Computed values

Experimentally, BrNa (Fm-3m) has a highest zone-centre phonon of 135 cm⁻¹ (film, far-infrared transmission). According to GGA-PBE, rock-salt BrNa (remark: without LO-TO splitting) has a top optical phonon of 122 cm-1.

At the revTPSS level, InTe in Fm-3m (remark: without LO-TO splitting) shows a top optical phonon of 88 cm-1.